DFT results

Crystal & Symmetry & System & Theory & Bulk modulus [GPa] & experiment \\
\hline
KAgGeF$_{6}$ & F$\bar{4}$3m & - & PBE+D3(BJ) & 40 & - \\
palladium & Fm$\bar{3}$m & - & r²SCAN & 187 & bulk modulus 195 GPa \\
ordered Sn$_{0.5}$Ge$_{0.25}$Si$_{0.25}$ & P3m1 & - & PBE & 50 & - \\
Al2GaInS6 & R3 & - & MACE-MPA-0 (machine-learned potential) & 86 & - \\
ordered Ta$_{0.5}$Nb$_{0.5}$N & Imm2 & - & MACE-MPA-0 (machine-learned potential) & 407 & - \\
sodium magnesium fluoride & Cmcm & relaxed from Cmc2_1 & PET-MAD-S 1.6 (machine-learned potential) & 73 & bulk modulus 54 GPa (powder, high-pressure XRD equation of state extrapolated to zero pressure) \\
PtAgRu$_{3}$ & R3m & - & PET-OMAD-S (machine-learned potential) & 240 & - \\
Cu$_{4}$VO$_{4}$ & I$\bar{4}$ & - & PET-OMat-S (machine-learned potential) & 106 & - \\
gold(I) iodide & P4$_{2}$/ncm & - & r2SCAN+D3(BJ) & 16 & bulk modulus 18.1 GPa (295 K, synchrotron powder XRD in a diamond-anvil cell to 3.3 GPa) \\
TaV$_{6}$N$_{7}$ & R$\bar{3}$ & - & MACE-MPA-0 (machine-learned potential) & 222 & - \\
Hf$_{2}$GeSiO$_{8}$ & I$\bar{4}$ & - & PBEsol & 246 & - \\
hexagonal-diamond Ge & P63/mmc & - & PET-OMat-S (machine-learned potential) & 52 & Ge (Fd-3m): bulk modulus 77 GPa (298 K) \\
Ag & Fm-3m & - & LDA & 139 & bulk modulus 100 GPa (fcc) \\
Li$_{2}$TaPO$_{6}$ & R$\bar{3}$ & - & SevenNet-0 (machine-learned potential) & 196 & - \\
Tl$_{2}$Te$_{5}$ & I4/m & - & PBE & 12 & - \\
InGaAsSb & R3m & - & PBEsol & 54 & - \\